Simulation summary

## BaPd2CTe in P4mm, no. 99, biaxially strained by -3% in the (001) plane, cell otherwise fixed
GGA-PBEsol results
mean distance to the nearest neighbour: 2.467 Å
shortest distance from Pd to its first shell of neighbours: 2.134 Å
longest distance from Pd to its first shell of neighbours: 2.134 Å

## Pd5NiGe3 in Amm2, no. 38, -1.6% isotropic strain within the (001) plane
TPSS results
volume: 14.3 Å³/atom

## Cu3HgC in Pm-3m, no. 221, +1.2% isotropic strain within the (001) plane
MACE-MPA-0 (machine-learned potential) results
energy relative to the unstrained cell: 2.192 meV/atom
mean in-plane stress, positive in tension: 2.229 GPa

## Mg2GeSiO6 in R3, +1.5% shear strain between [11-20] and [0001]
GGA-PBEsol results
calculated smallest direct gap: 4.379 eV

## Heusler MnCo2Ga
PET-OMat-S (machine-learned potential) results
volume: 11.5 Å³/atom

## GeHf3C3Sn in R3m, no. 160
GGA-PBEsol results
density of states within about 0.2 eV of the Fermi level: 0.248 states/eV per atom

## CsSrI3 in Cm, no. 8
DFT-LDA results
mean electron effective mass: 0.29 m_e

## xifengite (Fe5Si3), -3.6% isotropic strain within the (0001) plane
GGA-PBE results
net magnetic moment: 0.79 μB/atom
measured: unstrained Fe5Si3 (D8_8 (Mn5Si3 type), P63/mcm): saturation moment per atom 0.606 μB (0 K)

## AlYO3 in P3m1, no. 156
SevenNet-l3i5 (machine-learned potential) results
remark: without LO-TO splitting
highest zone-center phonon frequency: 743 cm-1

## NaZnP in P63mc
BLYP results
calculated smallest direct gap: 0.628 eV

## HfZr4C2N3 in R-3m
PET-OMat-S (machine-learned potential) results
remark: without LO-TO splitting
highest zone-center phonon frequency: 583 cm-1

## Cu2ScAlO4 in C2/m, no. 12, +1% [010] uniaxial strain, lateral dimensions fixed
GGA-PBEsol results
energy relative to the unstrained cell: 0.663 meV/atom
uniaxial stress, positive in tension: 2.295 GPa

## SnGe5Si2 in P3m1, no. 156
r2SCAN+D3(BJ) results
volume: 23.3 Å³/atom

## Ag3CuIn8 in C222, no. 21, -1.5% isotropic strain within the (001) plane
PET-MAD-S 1.6 (machine-learned potential) results
energy relative to the unstrained cell: 2.743 meV/atom
mean in-plane stress, positive in tension: -1.385 GPa

## ZrTi4N5 in I4/m, -2.4% uniaxial strain along [100]
GFN1-xTB (tight binding) results
volume: 9.2 Å³/atom

## MoReS2Te2 in P-6m2, no. 187
DFT-LDA results
density of states within about 0.2 eV of the Fermi level: 0.356 states/eV per atom

## YCl3, sheet
GGA-PBEsol results
calculated smallest direct gap: 5.047 eV

## Zr3GeO8 in I-42m, no. 121, uniaxially strained by -1% along [110]
rigid-ion Morse (force field) results
volume: 11.1 Å³/atom
measured: unstrained Zr3GeO8 (I-42m): volume 10.91 Å³/atom (diffraction)

## alpha-Si3N4 in P31c, -1.6% biaxial strain in the (0001) plane
GFN1-xTB (tight binding) results
volume: 11.2 Å³/atom
measured: unstrained Si3N4 (P31c): volume 10.49 Å³/atom (diffraction)

## Sc2In2YN5 in Imm2, no. 44
SevenNet-0 (machine-learned potential) results
formation energy: -1.03 eV/atom

## δ-WN in P-6m2, no. 187, uniaxially strained by -1.6% along [1-100]
DFT-LDA results
volume: 9.9 Å³/atom
measured: unstrained WN (P-6m2): volume 10.23 Å³/atom (diffraction)

## WMoO4 in P-6m2, no. 187
PBE+D3(BJ) results
volume: 11.5 Å³/atom

## SiGa in I-4m2, no. 119
DFT-LDA results
density of states within about 0.2 eV of the Fermi level: 0.434 states/eV per atom
mean Fermi velocity: 11.50 10⁵ m/s

## NbZrGe2O8 in P-4m2, no. 115
GGA-PBEsol results
calculated band gap: 0.00 eV